Calculated properties

compound  symmetry  case  observed  theory  total magnetic moment per atom [Bohr magnetons per atom]
Li2ScMnSe4  #10  -  -  PBEsol+SOC  0.50
Fe2GaAl  #139  -  -  TASK  1.09
TiCo2Ga  Fm-3m  +4.5% biaxial strain in the (001) plane, other dimensions held  unstrained TiCo2Ga (Fm-3m): saturation moment per atom 0.1875 μB  DFT-PBEsol  0.25
CuAu-type NiPt  -  -  NiPt (disordered, Fm-3m): saturation moment per atom 0.25 μB (disordered, vibrating sample magnetometer)  hybrid DFT (HSE06)  0.76